Q: What does r2SCAN+rVV10 give for a nanosheet of 2H-WS₂ in No. 194 (1 layer)?
A: The conduction band minimum below the vacuum level is 3.95 eV.
As measured, WS2 (R3m) has an electron affinity of 3.62 eV (film, 1 layer, inverse photoemission with UPS).

Task: estimate the LDA result for Li₂NbOsO₆ in No. 146 (remark: doubtful).
Answer: density of states within about 0.4 eV of the Fermi energy 0.513 states/eV per atom

Q: What does PBE give for the (110) facet of RhNiAl₂ in No. 123 (10.4 Å film)?
A: The density of states within about 0.2 eV of the Fermi energy is 0.466 states/eV per atom.

Q: What does PBE+D3 give for a nanosheet of BiSbI₆ in No. 146 (1 layer)?
A: The ionization potential is 6.20 eV.

Task: estimate the HSE06 result for the (110) facet of AlSb (6.5 Å film).
Answer: ionization potential 5.25 eV
As measured, it has an ionisation energy of 5.22 eV (single crystal, (110) face, 2e+17 carriers per cm³, 300 K, p-type, photoemission threshold).

Q: What does PBE give for NaLiTaNbO₆ in No. 146?
A: The aggregate shear-wave velocity VS is 3.150 km/s and the Debye temperature from elastic wave velocities is 459.8 K.

Q: What does revPBE give for a nanosheet of ordered SiAs₀.₅P₀.₅?
A: The calculated largest energy gap near the Fermi level is 1.808 eV and the calculated energy gap between occupied and unoccupied states is 1.808 eV.

Q: What does PET-OMAD-S (machine-learned potential) give for a nanosheet of InGa₃Te₂SeS?
A: The ΔHf is -0.40 eV atom⁻¹.

Task: estimate the PBE result for neutral Sn_Se in Pb₅SnS₄Se₂ in No. 2 (24-atom cell).
Answer: mean radial displacement of the defect's first coordination shell (positive outward) -0.004 angstrom and maximum atomic displacement in the host lattice 0.463 angstrom

Task: estimate the r2SCAN result for the (010) facet of TaWMo in No. 38 (4.5 Å film).
Answer: work function φ 4.61 eV

Q: What does r2SCAN+rVV10 give for neutral Pt_Zr (site 1 of 3) in Zr₃PtS₄Te₄ in No. 6 (24-atom cell, from the pure elements) (remark: doubtful: it includes the strain energy of another functional's geometry)?
A: The defect formation enthalpy ΔHf is 3.65 eV.

Q: What does PET-OMat-S (machine-learned potential) give for a neutral Nb vacancy in TaNbCN in R3m (28-atom cell, from the pure elements)?
A: The defect formation enthalpy ΔHf is 2.04 eV.

Q: What does HSE06@PBE give for Ga_Al (site 1 of 2) in In₅Al₂P₇ in No. 8 (1 in 6)?
A: The calculated largest energy gap near the Fermi level is 1.796 eV and the calculated energy gap between occupied and unoccupied states is 1.796 eV.

Q: What does LDA give for a sheet of GeBi2Te4 in R3m (1 layer) (remark: doubtful)?
A: The conduction band minimum below the vacuum level is 4.36 eV.

Task: estimate the PBEsol result for Bi_Se in ordered ZnS₀.₅Se₀.₅ in No. 160 (1 in 7).
Answer: lattice parameter a 3.894 angstrom, c lattice constant 19.36 angstrom, mean dopant–neighbour distance over the 4 closest atoms 2.598 angstrom and relative change in volume per atom 2.292 %

Q: What does PBE+D3(BJ) give for WTiS₂Se₂ in No. 8?
A: The average interlayer spacing is 6.009 angstrom.